According to DFT-PBE, O_{N} (site 1 of 6) in indium gallium aluminum nitride (InGa3Al2N6) [Cm] (1/12 substitution) has a unit-cell edge length a of 17.02 Å, a b-axis lattice constant of 3.245 Å, a c-axis lattice parameter of 5.292 Å, a mean dopant–neighbour distance over the 4 closest atoms of 2.086 Å and a relative change in volume per atom of 1.315 %.
According to DFT-PBE, neutral V_{Ru} in intermetallic TiTaRu2 [Fm-3m] (supercell of 32 atoms) has a mean outward displacement of first-shell atoms from the defect site of -0.082 Å and a maximum displacement of a host atom from its unrelaxed position of 0.093 Å.
According to DFT-r2SCAN, a (100)-oriented surface of intermetallic Fe5Ni2 [C2/m] (thickness t = 8.2 Å) (remark: doubtful: it includes the strain energy of another functional's geometry) has an E_surf of 2.39 J/m2.
At the r2SCAN+rVV10 level, a neutral Ta vacancy (site 1 of 2) in Ta3NbC4 [R-3m] (32-atom cell) shows a DOS within ~0.4 eV of E_F of 0.303 states/eV per atom.
At the PBE+D3(BJ) level, Sn2SiGeO8 [Imm2] shows an E_form of -1.75 eV/atom.
At the SevenNet-l3i5+D3(BJ) (machine-learned potential) level, a neutral Al interstitial in Al2S3 [R-3c] (30-atom cell, Al-rich) shows a defect formation energy of 1.63 eV.
According to vdW-DF-C09, lanthanum scandium aluminum oxide (La2ScAlO6) [R-3] has a conduction-band effective mass of 2.03 mₑ.
According to DFT-PBEsol, a (110)-oriented surface of B2 AlIr [Pm-3m] (thickness t = 16.9 Å) has a calculated energy gap of 0.00 eV.
According to DFT-HSE06, a (100)-oriented surface of SiSn [Pmma] (hydrogen-terminated film, 12.4 Å thick) has a calculated energy gap of 1.39 eV.
At the DFT-PBEsol level, GaInAsSb [Pm] shows a mean interatomic distance between arsenic and its 4 nearest neighbouring atoms of 2.582 Å.
According to HSE03, alpha-TiCl3 [R-3] has a largest single-site spin moment (m_max) of 0.812 Bohr magnetons.
According to PBE+D3(BJ), a 2D sheet of Bi2Sb2Se3Te3 [C2/m] (2-layer stack) has an energy of cleavage of 0.44 J/m2.
According to DFT-r2SCAN, Ga_{Si} in thorium rhodium silicide (ThRh2Si2) [I4/mmm] (1/10 substitution) has a unit-cell edge length a of 4.119 Å, a c-axis lattice parameter of 10.13 Å, a mean dopant–neighbour distance over the 5 closest atoms of 2.504 Å and a relative change in volume per atom of 0.764 %.
At the DFT-PBEsol level, a (10-10)-oriented slab of intermetallic RhBi (around 7 angstroms thick, outermost bismuth swapped out for tin) (remark: doubtful) shows a DOS within ~0.2 eV of E_F of 0.640 states/eV per atom.
According to DFT-PBE, neutral V_{As} (next to 2 Al and 2 In) in indium aluminum arsenide (In2AlAs3) [I-4m2] (relative to the pure elements, supercell of 30 atoms) has a defect formation energy of 2.96 eV.
According to r2SCAN+D3(BJ), a 2D sheet of NbSeSBr2 [C2/m] (1 ML) has an E_form of -1.01 eV/atom.
At the DFT-PBEsol level, a neutral Zr vacancy in Zr2N2S [P63/mmc] (40-atom cell, from the pure elements) shows a defect formation energy of 11.55 eV.
At the r2SCAN+rVV10 level, neutral N_{i} in hafnium zirconium nitride (Hf3Zr2N5) [C2/m] (supercell of 30 atoms) shows a DOS within ~0.4 eV of E_F of 0.252 states/eV per atom.
At the DFT-HSE06 level, a (100)-oriented surface of lithium magnesium arsenide (LiMgAs) [P4/nmm] (thickness t = 7.9 Å) shows a calculated lowest direct band-gap energy E_dir of 0.681 eV.
According to DFT-PBE, scandium aluminum gallium nitride (Sc4AlGaN6) [Cmmm] (remark: doubtful: it includes the strain energy of another functional's geometry) has an E_form of -1.39 eV/atom.
At the DFT-PBEsol level, neutral Na_{Ti} in Ti2Na2Sb2O [I4/mmm] (relative to the pure elements, supercell of 35 atoms) shows a defect formation energy of 1.69 eV.
According to DFT-PBE, Zn4Li4As3P [P-43m] has a unit-cell edge length a of 5.917 Å.
At the SevenNet-l3i5 (machine-learned potential) level, a neutral P-on-Al antisite (4-fold site) in Al2NP [R3m] (28-atom cell, from the pure elements) shows a defect formation energy of 1.60 eV.
At the DFT-r2SCAN level, a neutral Cd-on-Be antisite in Cd3BeS2Se2 [Cmm2] (32-atom cell) shows a mean outward displacement of first-shell atoms from the defect site of 0.356 Å and a maximum displacement of a host atom from its unrelaxed position of 0.375 Å.
Experiment gives CaCuO2 (P4/mmm) a = 3.85, c = 3.16 Å (tetragonal). At the DFT (LDA) level, CaCuO2 [P4/mmm] shows a unit-cell edge length a of 3.781 Å and a c-axis lattice parameter of 3.102 Å.
According to DFT-PBE, N_{O} (5-fold site) in titanium oxide (Ti4O5) [I4/m] (1/20 substitution) has a DOS within ~0.4 eV of E_F of 0.432 states/eV per atom.
At the DFT-HSE06 level, P_{O} (site 3 of 3) in TiSi2O6 [C2] (1/24 substitution) (remark: doubtful) shows a calculated largest energy gap near the Fermi level of 2.312 eV.
In experiments on Ni (fcc, Fm-3m), the work function is 5.15 eV. At the DFT-r2SCAN level, a (311)-oriented surface of Ni [Fm-3m] (thickness t = 9.4 Å) shows a work function φ of 4.53 eV.
When MoS2 (2H monolayer, P63/mmc) is measured, the ionisation energy is 6.02 eV (monolayer, UPS). At the DFT (LDA) level, a sheet of 3R-MoS2 [R3m] (2 layers) (remark: doubtful) shows a valence band maximum below the vacuum level of 5.54 eV.
According to DFT-r2SCAN, a 2D sheet of GeBi2Te4 [R-3m] (1 ML) has a valence band maximum below the vacuum level of 5.44 eV.
At the MACE-MPA-0 (machine-learned potential) level, CoNb2O6 [C2/m] shows a highest Gamma-point phonon wavenumber of the calculated cell of 835.9 cm⁻¹.
According to DFT-PBEsol, sodium lithium niobium oxide (NaLi3Nb4O12) [R3] has an E_form of -2.65 eV/atom.